Formula, Space group, Case, Method, Computed band gap E_g [eV], measured
Ta₃Mo₄, R-3m, "(0001) surface, 19.5 Å thick", hybrid DFT (HSE06), 0.00, -
La₆IrCo, R-3, -, HISS, 0.00, -
LaPtGa2, Cmcm, "(001) surface, 8.6 Å film", DFT (r2SCAN), 0.00, -
KFeGaH₆, C2, -, mBJ, 3.15, -
SrGaNbO₅, C2/c, -, DD-RSH-CAM, 5.89, -
Pd₂Ni₂GeTi, P4mm, -, optPBE-vdW, 0.00, -
La₅P₄S, I4/mmm, "(110) surface, 11.9 Å thick", r²SCAN+SOC, 0.00, -
YVO₃, Pnma, "(001) surface, 5.2 Å thick", DFT-PBEsol, 0.00, "bulk YVO3 (perovskite, Pnma): band gap = 1.7 eV (single crystal, RIXS at O K edge)"